Calculated properties

- orthorhombic FeNiF4 (Cmmm): GGA-PBE (remark: doubtful: the moment doesn't fit the electron count, so bands are partly filled on this k-mesh) calculated widest gap near the Fermi level 0.787 eV, calculated gap between filled and empty levels 0.000 eV
- tetragonal Bi2O2Se (I4/mmm): GGA-PBEsol calculated widest gap near the Fermi level 0.458 eV, calculated gap between filled and empty levels 0.458 eV
- orthorhombic BiSbO4 (Cmmm), neutral O monovacancy (3-fold site), 24-atom supercell: AM05 calculated widest gap near the Fermi level 1.063 eV, calculated gap between filled and empty levels 1.063 eV
- rhombohedral Mg2InAl3O8 (R-3m), neutral In-on-Al antisite, 28-atom supercell: GGA-PBEsol calculated widest gap near the Fermi level 3.177 eV, calculated gap between filled and empty levels 3.177 eV
- monoclinic Ba2LaTaO6 (C2/m), Ag replacing Ba, 1 out of 8: HSE06+D3(BJ) calculated widest gap near the Fermi level 3.558 eV, calculated gap between filled and empty levels 1.553 eV, net spin moment of the cell 1 μB, largest spin moment on one atom 0.336 μB
- orthorhombic Sn2S3Se (Imm2), neutral Li interstitial, 24-atom supercell: PBE+D3 calculated widest gap near the Fermi level 0.342 eV, calculated gap between filled and empty levels 0.000 eV
- monoclinic YSc4In2N7 (Cm), neutral Y-on-Sc antisite (site 4 of 4), 28-atom supercell: PBE0 calculated widest gap near the Fermi level 2.645 eV, calculated gap between filled and empty levels 2.645 eV
- orthorhombic In2TeSe (Pmn21), neutral Se-on-Te antisite (site 1 of 2), 32-atom supercell: HSE06@PBE calculated widest gap near the Fermi level 0.850 eV, calculated gap between filled and empty levels 0.850 eV
- rhombohedral Al3GaO6 (R3): RPBE calculated widest gap near the Fermi level 4.946 eV, calculated gap between filled and empty levels 4.946 eV; vs experimental value: Al3GaO6 (alloy, R-3c): band gap 7.88 eV (film, XPS energy-loss onset)
- wurtzite MgTe: HSE calculated widest gap near the Fermi level 3.324 eV, calculated gap between filled and empty levels 3.324 eV; vs experimental value: band gap 3.49 eV (β, wurtzite, direct)
- trigonal SnSi4C5 (P3m1): HSE06@PBE calculated widest gap near the Fermi level 1.825 eV, calculated gap between filled and empty levels 1.825 eV
- Mg4TiN4 (P-43m): PBE0 calculated widest gap near the Fermi level 4.134 eV, calculated gap between filled and empty levels 4.134 eV
- trigonal ZrSiC2 (P3m1), Ta replacing Zr (site 1 of 2), 1 out of 8: r²SCAN (remark: doubtful: the moment doesn't fit the electron count, so bands are partly filled on this k-mesh) calculated widest gap near the Fermi level 0.682 eV, calculated gap between filled and empty levels 0.000 eV
- trigonal InAl2P2As (P3m1), Se replacing P (next to 3 Al and 1 In), 12.5% Se doping: mBJ (remark: doubtful) calculated widest gap near the Fermi level 1.626 eV
- trigonal ScAlN2 (P3m1), S replacing N (next to 3 Al and 1 Sc), 1 out of 18: r²SCAN calculated widest gap near the Fermi level 3.407 eV, calculated gap between filled and empty levels 0.000 eV
- monoclinic GeSi2N4 (Pm): GGA-PBEsol calculated widest gap near the Fermi level 3.628 eV, calculated gap between filled and empty levels 3.628 eV
- orthorhombic Ga4AlSb5 (Imm2): r²SCAN (remark: doubtful) calculated widest gap near the Fermi level 0.648 eV; vs experimental value: Al0.2Ga0.8Sb (alloy, F-43m): band gap 0.94 eV (300 K, cast ingot, p-type 8.6e17 to 2.8e18 cm-3, optical)
- cubic Li3Sb (Fm-3m): r2SCAN+D3(BJ) calculated widest gap near the Fermi level 1.099 eV, calculated gap between filled and empty levels 1.099 eV; vs experimental value: band gap 1.25 eV (β)
- trigonal Al4SeS3 (P3m1): optB88-vdW calculated widest gap near the Fermi level 1.358 eV, calculated gap between filled and empty levels 1.358 eV
- tetragonal CuGaI4 (I-4): GGA-PBE calculated widest gap near the Fermi level 1.690 eV, calculated gap between filled and empty levels 1.690 eV
- cubic KRbAgAlF6 (F-43m), neutral Ag monovacancy, 40-atom supercell: GGA-PBE calculated widest gap near the Fermi level 3.907 eV, calculated gap between filled and empty levels 0.000 eV
- rhombohedral Ga3AlO6 (R3): DFT-LDA calculated widest gap near the Fermi level 2.837 eV, calculated gap between filled and empty levels 2.837 eV; vs experimental value: Al0.5Ga1.5O3 (alloy, monoclinic beta, C2/m): band gap 5.15 eV (film, XPS energy loss onset)
- tetragonal Sr2ZnMoO6, neutral O monovacancy (6-fold site), 30-atom supercell: GGA-PBEsol calculated widest gap near the Fermi level 1.911 eV, calculated gap between filled and empty levels 0.000 eV; vs experimental value: undoped Sr2ZnMoO6 (I4/m): band gap 2.7 eV (powder, diffuse reflectance)
- tetragonal Zn2SSe (P-4m2): HSE06@PBE calculated widest gap near the Fermi level 2.668 eV, calculated gap between filled and empty levels 2.668 eV
- trigonal In5GaPAs5 (P3m1): HSE calculated widest gap near the Fermi level 0.358 eV, calculated gap between filled and empty levels 0.358 eV
- rhombohedral Ge6Si6SeN15 (R3): GGA-PBEsol calculated widest gap near the Fermi level 1.430 eV, calculated gap between filled and empty levels 0.000 eV
- GeS, sheet: MS2 calculated widest gap near the Fermi level 2.028 eV, calculated gap between filled and empty levels 2.028 eV
- tetragonal CdP2 (I4122), Al replacing Cd, 1 out of 8: r²SCAN calculated widest gap near the Fermi level 0.840 eV, calculated gap between filled and empty levels 0.000 eV; vs experimental value: undoped CdP2 (P43212): band gap 2.02 eV (single crystal, 293 K)
- cubic ScAl3N4 (Pm-3m), O replacing N (next to 6 Al), 25% O doping: revPBE calculated widest gap near the Fermi level 1.132 eV, calculated gap between filled and empty levels 0.000 eV
- tetragonal Zn4SnSiO8 (I-4), neutral Zn monovacancy, 28-atom supercell: PBEsol+D3(BJ) calculated widest gap near the Fermi level 1.910 eV, calculated gap between filled and empty levels 0.000 eV
- trigonal Cu2GaAlO4 (P-3m1), neutral Cu monovacancy, 32-atom supercell: r²SCAN calculated widest gap near the Fermi level 2.103 eV, calculated gap between filled and empty levels 0.000 eV; vs experimental value: undoped CuAl0.5Ga0.5O2 (alloy, R-3m): band gap 2.84 eV (optical absorption)
- orthorhombic SnGeO4 (Pmn21), Bi replacing Sn, 1 out of 4: GGA-PBE calculated widest gap near the Fermi level 0.260 eV, calculated gap between filled and empty levels 0.000 eV